Simulation summary

Crystal & Symmetry & Case & Theory & Result & measured \\
\hline
monoclinic BiSbGeO$_5$ & Cm, No. 8 & uniaxial [001] strain of +2.4% & DFT (r2SCAN) & lattice constant a 5.395 Å; lattice constant b 15.79 Å; lattice constant c 5.559 Å; density 6.779 g/cm³; mean distance to the nearest neighbour 1.903 Å; shortest distance from Ge to its first shell of neighbours 1.732 Å & - \\
MgSc3O & Pmmm & - & DFT (r2SCAN) & lattice constant a 3.310 Å; lattice constant b 4.329 Å; lattice constant c 6.493 Å; density 3.127 g/cm³; mean distance to the nearest neighbour 2.412 Å & - \\
orthorhombic PdRb$_2$S$_2$ & Immm, No. 71 & - & DFT (r2SCAN) & lattice constant a 3.652 Å; lattice constant b 7.366 Å; lattice constant c 9.847 Å; density 4.281 g/cm³; mean distance to the nearest neighbour 2.786 Å; mean distance from S to its 2 nearest neighbours 2.390 Å & - \\
GeSi7 & Cm & -2.4% biaxial strain in the (001) plane & hybrid DFT (HSE06) & lattice constant a 12.51 Å; lattice constant b 3.774 Å; lattice constant c 6.777 Å; density 2.830 g/cm³; mean distance to the nearest neighbour 2.326 Å; shortest distance from Si to its first shell of neighbours 2.317 Å & - \\
GaAlB2N4 & R3m & -1% biaxial strain in the (0001) plane & DFT (r2SCAN) & lattice constant a 2.839 Å; lattice constant c 28.39 Å; density 4.385 g/cm³; mean distance to the nearest neighbour 1.659 Å; shortest distance from B to its first shell of neighbours 1.513 Å; longest distance from B to its first shell of neighbours 1.525 Å & - \\
rocksalt SrSe & Fm-3m, No. 225 & - & DFT (r2SCAN) & lattice constant a 6.277 Å; density 4.473 g/cm³; mean distance to the nearest neighbour 3.139 Å; shortest distance from Se to its first shell of neighbours 3.139 Å; longest distance from Se to its first shell of neighbours 3.139 Å & a = 6.24 Å (NaCl type), density = 4.54 g/cm³ \\
antiperovskite AlLa$_3$C & - & - & DFT (r2SCAN) & lattice constant a 5.219 Å; density 5.324 g/cm³; mean distance to the nearest neighbour 2.826 Å; mean distance from Al to its 12 nearest neighbours 3.690 Å & - \\
rhombohedral Sr$_2$AsCl & R-3m, No. 166 & - & DFT (r2SCAN) & lattice constant a 4.513 Å; lattice constant c 21.29 Å; density 3.789 g/cm³; mean distance to the nearest neighbour 3.104 Å; mean distance from Cl to its 6 nearest neighbours 3.261 Å & - \\
orthorhombic ZrHfO$_4$ & Cmmm, No. 65 & +0.5% biaxial strain parallel to (100) & DFT (r2SCAN) & lattice constant a 6.828 Å; lattice constant b 6.892 Å; lattice constant c 3.249 Å; density 7.249 g/cm³; mean distance to the nearest neighbour 2.087 Å; shortest distance from Hf to its first shell of neighbours 2.075 Å & - \\
orthorhombic Pb$_2$Y & Cmcm, No. 63 & - & DFT (r2SCAN) & lattice constant a 4.522 Å; lattice constant b 16.82 Å; lattice constant c 4.496 Å; density 9.776 g/cm³; mean distance to the nearest neighbour 3.193 Å; shortest distance from Y to its first shell of neighbours 3.231 Å & a = 4.55, b = 16.46, c = 4.45 Å (diffraction, on the paper's own axes) \\
D022 Al$_3$V & - & - & DFT (r2SCAN) & lattice constant a 3.744 Å; lattice constant c 8.241 Å; density 3.791 g/cm³; mean distance to the nearest neighbour 2.648 Å & a = 3.78, c = 8.33 Å (D0_22) \\
tetragonal ZnLiCsO$_2$ & I-4m2, No. 119 & - & DFT (r2SCAN) & lattice constant a 3.569 Å; lattice constant c 11.93 Å; density 5.185 g/cm³; mean distance to the nearest neighbour 2.253 Å; mean distance from Cs to its 22 nearest neighbours 3.456 Å & - \\